{"formula": "TlCa2SbTe4", "sg": "Cmmm", "xc": "DFT-HSE06", "computed minimum vertical gap between the valence and conduction bands [eV]": 0.75}
{"formula": "PtAc2BaO5", "sg": "No. 12", "xc": "DFT-r2SCAN", "computed minimum vertical gap between the valence and conduction bands [eV]": 2.06}
{"formula": "KSCl5", "sg": "C2", "xc": "DFT-HSE06", "computed minimum vertical gap between the valence and conduction bands [eV]": 2.41, "ρ [g/cc]": 2.05}
{"formula": "Mo2AlNaO8", "sg": "No. 15", "xc": "DFT-HSE06", "computed minimum vertical gap between the valence and conduction bands [eV]": 5.43, "experiment": "optical gap 4.5 eV (monoclinic, ceramic, diffuse reflectance)"}
{"formula": "MgK2H4", "sg": "No. 139", "xc": "HSE06+D3", "computed minimum vertical gap between the valence and conduction bands [eV]": 5.03, "ρ [g/cc]": 1.74, "formation energy with respect to competing phases [meV per atom]": -5}
{"formula": "ZnOHF", "sg": "No. 62", "xc": "DFT-HSE06", "computed minimum vertical gap between the valence and conduction bands [eV]": 4.82}
{"formula": "Hg2AsCl", "sg": "Pmma", "xc": "DFT-HSE06", "computed minimum vertical gap between the valence and conduction bands [eV]": 1.22}
{"formula": "InLiSi2O6 clinopyroxene", "xc": "DFT-r2SCAN", "computed minimum vertical gap between the valence and conduction bands [eV]": 4.72}
{"formula": "fluorite-type SrCl2", "sg": "No. 225", "xc": "DFT-HSE06", "computed minimum vertical gap between the valence and conduction bands [eV]": 6.82, "experiment": "band gap 7.5 eV (Cl K and L2)"}
{"formula": "alpha-KNO3", "xc": "DFT-r2SCAN", "computed minimum vertical gap between the valence and conduction bands [eV]": 3.51}
{"formula": "BaSbS2I", "sg": "No. 63", "xc": "DFT-HSE06", "computed minimum vertical gap between the valence and conduction bands [eV]": 1.95}
{"formula": "KGe5As5P2", "sg": "No. 12", "xc": "DFT-HSE06", "computed minimum vertical gap between the valence and conduction bands [eV]": 1.31}
{"formula": "AuICl2", "sg": "C2/m", "xc": "DFT-HSE06", "computed minimum vertical gap between the valence and conduction bands [eV]": 2.03}
{"formula": "TlSbSe2", "sg": "No. 166", "xc": "DFT-HSE06", "computed minimum vertical gap between the valence and conduction bands [eV]": 0.08, "experiment": "TlSbSe2 (monoclinic, P21): band gap 0.82 eV (single crystal)"}
{"formula": "Pb2NaSbS4", "sg": "No. 8", "xc": "DFT-r2SCAN", "computed minimum vertical gap between the valence and conduction bands [eV]": 1.06}
{"formula": "α-GeS", "xc": "DFT-HSE06", "computed minimum vertical gap between the valence and conduction bands [eV]": 1.76, "experiment": "smallest direct gap 1.59 eV (single crystal, 295 K, photoreflectance)"}
{"formula": "Rb2KYF6", "sg": "R-3", "xc": "DFT-r2SCAN", "computed minimum vertical gap between the valence and conduction bands [eV]": 7.34}
{"formula": "CsBrCl4", "sg": "No. 194", "xc": "DFT-r2SCAN", "computed minimum vertical gap between the valence and conduction bands [eV]": 1.70}
{"formula": "BiKRb2F6", "sg": "No. 12", "xc": "DFT-HSE06", "computed minimum vertical gap between the valence and conduction bands [eV]": 6.36, "ρ [g/cc]": 4.15, "formation energy with respect to competing phases [meV per atom]": 6}
{"formula": "alpha-CsPbI3", "sg": "Pm-3m", "xc": "DFT-HSE06", "computed minimum vertical gap between the valence and conduction bands [eV]": 1.76}
{"formula": "MgSc2Te2Br4", "sg": "C2/m", "xc": "DFT-HSE06", "computed minimum vertical gap between the valence and conduction bands [eV]": 1.82}
{"formula": "InSeBr", "sg": "No. 160", "xc": "DFT-HSE06", "computed minimum vertical gap between the valence and conduction bands [eV]": 2.70, "ρ [g/cc]": 4.68, "formation energy with respect to competing phases [meV per atom]": 28, "experiment": "InSeBr (CdCl2 type, R-3m): density 5.11 g/cm³ (experimental density, not X-ray)"}
{"formula": "BeS", "sg": "No. 136", "xc": "DFT-HSE06", "computed minimum vertical gap between the valence and conduction bands [eV]": 4.94, "ρ [g/cc]": 2.28, "formation energy with respect to competing phases [meV per atom]": 58, "experiment": "BeS (cubic, F-43m): density 2.36 g/cm³ (298 K)"}
{"formula": "Sr7H12Br2", "sg": "No. 174", "xc": "DFT-r2SCAN", "computed minimum vertical gap between the valence and conduction bands [eV]": 4.38}
{"formula": "Ca3CoC3N3", "sg": "No. 167", "xc": "DFT-HSE06", "computed minimum vertical gap between the valence and conduction bands [eV]": 1.02}
{"formula": "GeP2", "sg": "No. 121", "xc": "DFT-HSE06", "computed minimum vertical gap between the valence and conduction bands [eV]": 2.35}
{"formula": "Mg2P2Se6", "sg": "No. 148", "xc": "HSE06+D3", "computed minimum vertical gap between the valence and conduction bands [eV]": 3.00, "ρ [g/cc]": 4.33, "formation energy with respect to competing phases [meV per atom]": -91}
{"formula": "Li2PO2N", "sg": "Cmc21", "xc": "r²SCAN+rVV10", "computed minimum vertical gap between the valence and conduction bands [eV]": 6.57}
{"formula": "(NH4)2PdCl4", "sg": "P422", "xc": "HSE06+D3", "computed minimum vertical gap between the valence and conduction bands [eV]": 3.27, "ρ [g/cc]": 2.23, "formation energy with respect to competing phases [meV per atom]": -14, "experiment": "(NH4)2PdCl4 (P4/mmm): density 2.17 g/cm³ (298 K)"}
{"formula": "GaNaH4", "sg": "No. 88", "xc": "DFT-HSE06", "computed minimum vertical gap between the valence and conduction bands [eV]": 5.18}
{"formula": "BSeBr", "sg": "Cc", "xc": "DFT-HSE06", "computed minimum vertical gap between the valence and conduction bands [eV]": 2.84}
{"formula": "NaRhF4", "sg": "Cmmm", "xc": "DFT-HSE06", "computed minimum vertical gap between the valence and conduction bands [eV]": 3.52}